Computed values

Pb₂ZrHfO₆ in Pmm2; DFT (PBE) (remark: doubtful: it includes the strain energy of another functional's geometry); heat of formation -2.49 eV atom⁻¹
CoNi₅O₆ in P3̄m1, +1.2% biaxial strain in the (0001) plane; DFT (PBEsol); DOS near EF (about ±0.4 eV) 0.317 states/eV per atom; electron spin polarization in an energy window around EF -61.85 %; highest spin magnetic moment among all atomic sites 2.335 μ_B; ΔE vs. the undeformed cell 1.590 meV atom⁻¹; mean in-plane stress σ∥ (positive = tensile) 2.635 GPa
cubic CsPbF3 in Pm-3m; DFT (PBE); lowest optical-branch frequency at the BZ center (negative for an imaginary mode) -48.89 cm^-1
Ga₂PAs in P3m1; DFT (PBE); V/N 22.2 A^3/atom
LaSO in Cmce; DFT (PBEsol); V/N 18.9 A^3/atom [experiment: volume 19.43 Å³/atom (diffraction)]
Ti₂PdCoSi₄ in Pm; MACE-MPA-0 (machine-learned potential); lowest optical-branch frequency at the BZ center (negative for an imaginary mode) 112.3 cm^-1
lutetium orthoniobate (LuNbO₄) in Cmmm; DFT (PBE); density 7.008 g cm⁻³; avg. NN distance rNN 2.028 Å; a-axis length 6.894 Å; b 7.092 Å; lattice parameter c 3.216 Å; average of the 6 shortest interatomic distances from the Lu site 2.219 Å
Bi₅SbSe₄Te₅ in Cm, -1.2% biaxial strain in the (001) plane; PBE+D3(BJ) (remark: doubtful: the gap is so narrow that the bands may be inverted); hole conductivity effective mass (directional harmonic mean) 0.192 m_0
Hg5Se4Te in I-4m2, +2% uniaxial strain along [001], other dimensions held; DFT (PBEsol) (remark: without LO-TO splitting); top zone-centre optical mode 158 cm^-1
CsO₃Cl in Pnma; DFT (PBEsol); heat of formation -0.87 eV atom⁻¹ [experiment: CsO3Cl (R3m): formation enthalpy -98.4 kcal/mol (298 K)]
Fe₂CoPt in Amm2; DFT (LDA) (remark: doubtful: it includes the strain energy of another functional's geometry); heat of formation 0.03 eV atom⁻¹
SnGeSeTe in Pmc2₁, +1% biaxial strain in the (100) plane; r2SCAN+rVV10; effective mass of electrons 0.25 m_0
SnGeBi₄Te₈ in C2/m; RPBE (remark: doubtful: it includes the strain energy of another functional's geometry); heat of formation -0.20 eV atom⁻¹
CaTaCo₅Ni₅ in Cmm2; DFT (PBE); DOS near EF (about ±0.4 eV) 1.267 states/eV per atom; electron spin polarization in an energy window around EF -44.07 %; highest spin magnetic moment among all atomic sites 1.451 μ_B
VFeP₂S₆ in C2, at 4 GPa; hybrid DFT (HSE06); net spin moment 0.10 μB/atom
In₂AlAs₂Sb in P3m1; PET-OMAD-S (machine-learned potential); V/N 28.4 A^3/atom